[r²SCANh] low-temperature V3O5: theoretical band gap Eg = 1.24 eV; vs experiment: optical gap 0.62 eV (298 K)
[HSE06] BaSiTeO6 in P312: theoretical direct band gap = 5.65 eV, theoretical energy gap including spin-orbit interaction = 5.44 eV, theoretical density = 5.17 g/cm3, E_compound − E_competing phases = 24 meV per atom
[HSE06] Ba3InN in P4/mbm: theoretical band gap Eg = 0.00 eV
[HSE06] Ag8MnGa7O16 in C2/m, No. 12: theoretical band gap Eg = 1.62 eV
[the study of a defect (r²SCAN, against HSE06's band edges)] Ag2GeO3 in P2_12_12_1, No. 19, Fe_i: defect formation energy for a midgap Fermi level, minimized over the allowed atomic chemical potentials = 3.11 eV, interstitial formation energy at mid-gap (elemental reference) = -0.54 eV
[r²SCAN+rVV10] MgCd4Te5 in I-4m2, No. 119, (100) face: surface energy γ = 0.39 J m⁻²
[r2SCAN] Zr8C4O in P-4m2, interstitial H: binding energy of a single interstitial H atom = 0.91 eV, change in cell volume induced by one extra hydrogen atom = -0.4 Å3, change in total magnetic moment of the cell on adding one H atom = 0.00 μ_B
[r2SCAN] CaBiO3 in R3: net magnetic moment μ = 0.00 μB per atom
[r²SCAN+rVV10] Te2Se in P6_3mc, No. 186, (0001) face: surface energy γ = 0.19 J m⁻²
[r²SCAN+U] NiGeO2 in P2_1, No. 4: V/N = 15.5 A^3/atom
[r²SCAN+rVV10] MgCl2·H2O in Pnma, No. 62: V/N = 14.9 A^3/atom
[band alignment in G0W0 (on r²SCAN's bands)] AgZnGaS3 in Cm, No. 8, (010) face: ionization energy (G0W0) = 6.54 eV
[BEEF-vdW, on RPBE's structures] TiCrAs2 in P-3m1, No. 164, (10-10) face: adsorption energy ΔE_H calculated with the BEEF-vdW functional = -0.34 eV, adsorption energy ΔE_O calculated with the BEEF-vdW functional = -1.25 eV, difference in adsorption energies ΔE_ads(H) − ΔE_ads(O) at the BEEF-vdW level = 0.91 eV
[r2SCAN] YTa2N4 in Pnma, No. 62: formation energy from the elements = -1.49 eV/atom
[r2SCAN] NaSr2Ta3O9 in P-3m1, No. 164, (01-12) face: surface energy γ = 1.30 J m⁻²
[r2SCAN] BaPdSn3 in I4mm, No. 107: bulk modulus = 61 GPa
[r2SCAN] SmMnSi2 in Cmcm, No. 63 (remark: 4f moments left out): net magnetic moment μ = 0.00 μB per atom; vs experiment: saturation moment per atom 0.475 μB (powder, 4.2 K, magnetisation extrapolated to infinite field)
[r2SCAN] ZrV5C6 in C2/m, (131) surface: surface energy γ = 1.27 J m⁻²
[HSE06 with spin-orbit coupling] Ba3In4Bi4 in Immm, No. 71: SOC-induced band gap narrowing (HSE06) = 0.00 eV
[r²SCAN+rVV10] YSc2N3 in P-3m1, No. 164: theoretical density = 4.94 g/cm3, E_compound − E_competing phases = 54 meV per atom, crystal binding energy relative to isolated atoms = 6.66 eV/atom
[r2SCAN] Ti2NbSn in Cmcm, No. 63, Be_i: binding energy of a single interstitial Be atom = -2.39 eV, change in cell volume induced by one extra beryllium atom = 13.0 Å3, change in total magnetic moment of the cell on adding one Be atom = 0.00 μ_B
[HSE06] Bi2TeS2 in R3m: theoretical direct band gap = 1.21 eV, theoretical energy gap including spin-orbit interaction = 0.37 eV
[r2SCAN] Y2O2(O2) in C2/m, neutral O vacancy, O-rich: defect formation enthalpy ΔHf = 0.67 eV
[G₀W₀@r²SCAN (with r²SCAN's spin-orbit coupling added)] Bi4O4Se3 in Amm2, No. 38: theoretical min. direct gap (G0W0, incl. SOC) = 1.00 eV, theoretical Eg,dir − Eg (G0W0+SOC) = 0.11 eV
[the study of a defect (r²SCAN+rVV10, along one configuration coordinate)] Ge4Se9 in Pca2_1, No. 29, Al_Ge: full width at half height of the defect luminescence band at 300 K = 0.36 eV, defect Huang-Rhys factor S = 24.2
[r²SCAN+rVV10] 1T-TaSe2 in P-3m1: formation energy from the elements = -0.90 eV/atom
[r2SCAN] Sr8Hf7VN16 in C2/m, No. 12, (010) face: E_vac − E_VBM = 2.55 eV
[r2SCAN] LaSeS in P2_1/c, No. 14: net magnetic moment μ = 0.00 μB per atom
[r2SCAN] AgAlSnS4 in I-4, No. 82, (100) face (remark: perhaps lowered by a distortion): surface energy γ = 0.51 J m⁻²
[HSE06+D3] Zn3BeTe4 in P-43m: net magnetic moment μ = 0.00 μB per atom
[r2SCAN] Ho3Rh9Sn3Si2 in P-62m, No. 189: theoretical density = 10.68 g/cm3, E_compound − E_competing phases = -49 meV per atom, total DOS at the Fermi energy = 0.18 per eV per atom
[r2SCAN] CaLaMgTaO6 in Pc, No. 7, (001) face: surface energy γ = 1.44 J m⁻²